Simulation summary

Formula & Symmetry & System & Functional & Remark & Result & expt. \\
\hline
Ga$_6$PAs$_2$Sb$_3$ & #156 & on the lattice of In6PAs2Sb3 & PET-OMat-S (machine-learned potential) & - & minimum optical phonon frequency ω$_{min}$ at the Γ point (imaginary modes negative) 30.86 1/cm & - \\
niobium ruthenium nitride (NbRuN$_2$) & #174 & - & rSCAN & - & density of states within about 0.4 eV of the Fermi energy 0.584 states/eV per atom & - \\
In$_2$BN$_3$ & #186 & - & PBEsol & - & hole effective mass m$_h$* harmonically averaged over directions 0.179 m0 & - \\
ruthenium oxide (RuO$_4$) & #15 & at 4 GPa & r²SCAN+D3(BJ) & - & CBM effective mass 2.87 m0 & - \\
hafnium zirconium titanium oxide (Hf$_2$ZrTiO$_8$) & #8 & - & PBE & - & CBM effective mass 1.02 m0 & - \\
intermetallic NiAgAl$_2$ & #166 & - & PBE & doubtful: it includes the strain energy of another functional's geometry & formation energy -0.21 eV/atom & - \\
silver copper chromium oxide (AgCuCr$_3$O$_7$) & #69 & - & PBE+U & - & magnetization M 0.50 μB/atom & - \\
hexagonal ZnTe & #186 & - & bond-order (force field) & - & cell volume per atom 27.4 Å³/atom & volume 27.59 Å³/atom (diffraction) \\
lithium copper phosphide (Li$_2$CuP) & #63 & - & PET-OMat-S (machine-learned potential) & - & Hill-averaged shear modulus G$_H$ 26.55 GPa; VRH-averaged elastic modulus E 66.06 GPa & - \\
bcc Bi & - & at 0.5 GPa & PBE & - & bulk modulus B$_0$ 55 GPa & Bi (trigonal, R-3m) at ambient pressure: bulk modulus 32.7 GPa (single crystal, 295 K, Reuss value from single-crystal elastic constants) \\
PtMoSe2Te2 & P-6m2 & - & rev-vdW-DF2 & - & density of states within about 0.2 eV of the Fermi energy 0.376 states/eV per atom & - \\
alpha-GeS & - & - & rev-vdW-DF2 & - & CBM effective mass 0.26 m0 & - \\
hexagonal Ni$_2$P & - & - & PBE & - & cell volume per atom 11.2 Å³/atom & volume 11.17 Å³/atom (diffraction) \\
intermetallic TiCuAl & #107 & on the lattice of NiCuAl & PBEsol & - & density of states within about 0.2 eV of the Fermi energy 0.663 states/eV per atom; Fermi velocity averaged over the Fermi surface 3.001 10⁵ m/s; Hill-averaged shear modulus G$_H$ 49.02 GPa; VRH-averaged elastic modulus E 138.4 GPa; C$_{11}$ 257.7 GPa; C$_{12}$ 252.4 GPa & - \\
FeTe & P63/mmc & - & SevenNet-l3i5 (machine-learned potential) & - & cell volume per atom 18.5 Å³/atom & volume 17.67 Å³/atom (diffraction) \\
intermetallic BaInBi & #109 & - & PBE & - & density of states within about 0.2 eV of the Fermi energy 0.490 states/eV per atom & - \\
ordered Ga$_{0.8}$Al$_{0.2}$As & #44 & -2.25% uniaxial strain along [100] & HSE06@PBE & - & calculated band gap 1.41 eV & Ga0.8Al0.2As (alloy, F-43m): band gap 1.7 eV (film, host layers of quantum well solar cell) \\
Sr$_2$Zr$_2$TeSe$_5$ & #38 & - & PBE & - & formation energy -1.40 eV/atom & - \\
Li$_4$PCl & #166 & -3% biaxial strain in the (0001) plane & PBEsol & doubtful & static dielectric constant ε$_0$ 15.6 & - \\
ruthenium silicide (Ru$_3$Si) & #225 & - & PBEsol & - & density of states within about 0.2 eV of the Fermi energy 1.337 states/eV per atom; Fermi velocity averaged over the Fermi surface 2.366 10⁵ m/s; maximum local spin moment 0.951 μB; polarization-averaged intraband plasma energy 4.577 eV; direction-averaged ρλ 7.254 10⁻¹⁶ Ω m² & - \\
Li$_{12}$Au$_4$SO$_{11}$ & #38 & +1.5% uniaxial strain along [010], other dimensions held & r²SCAN & - & calculated lowest direct bandgap 1.912 eV & - \\
ordered Mg$_{0.2}$Zn$_{0.8}$S & #160 & - & PBE0 & - & calculated lowest direct bandgap 4.031 eV & - \\
Fe7Co4Ni3 & P4/mmm & - & r²SCAN & doubtful: it includes the strain energy of another functional's geometry & formation energy -0.11 eV/atom & - \\
Sc$_2$H$_3$Br$_3$ & #155 & - & vdW-DF-cx & - & minimum optical phonon frequency ω$_{min}$ at the Γ point (imaginary modes negative) 102.0 1/cm & - \\
Nb$_4$CN$_3$ & #65 & - & MACE-MPA-0 (machine-learned potential) & - & formation energy -0.85 eV/atom & - \\
Cd$_6$As$_3$Bi & #166 & - & PBEsol & - & cell volume per atom 25.8 Å³/atom & - \\
SrSn2Si2 & P-3m1 & - & PET-OMat-S (machine-learned potential) & - & Hill-averaged shear modulus G$_H$ 21.37 GPa; VRH-averaged elastic modulus E 54.83 GPa; C$_{11}$ 72.96 GPa; C$_{12}$ 47.64 GPa; C$_{13}$ 20.02 GPa; C$_{33}$ 65.04 GPa & - \\
magnesium zinc scandium oxide (MgZnSc$_4$O$_8$) & #216 & -1.2% uniaxial strain along [001] & PBEsol & - & CBM effective mass 0.56 m0 & - \\
tin carbide (SnC) & #160 & -1.5% biaxial strain in the (0001) plane & r²SCAN & - & CBM effective mass 0.09 m0 & - \\
Cd$_8$SSe$_4$Te$_3$ & #156 & +1% biaxial strain in the (0001) plane & Stillinger-Weber (force field) & - & cell volume per atom 29.9 Å³/atom & - \\
Hf$_5$SiN$_8$ & #166 & at 10 GPa & PBEsol & - & CBM effective mass 0.32 m0 & - \\
Zr$_2$N$_2$ClBr & - & 2D form & r²SCAN & doubtful & E$_{vac}$ − E$_{VBM}$ 6.89 eV & - \\